Calculated properties

With hybrid DFT (HSE06), we obtain for ilmenite-type sodium niobium oxide (ε_biax = +2% in the (0001) plane) a calculated band-gap energy of 5.50 eV. When unstrained NaNbO3 (Pbcm) is measured, the band gap is 3.78 eV (295 K, spectroscopic ellipsometry).
With TPSSh, we obtain for InAl2P2Sb (space group Cm) a calculated band-gap energy of 1.65 eV.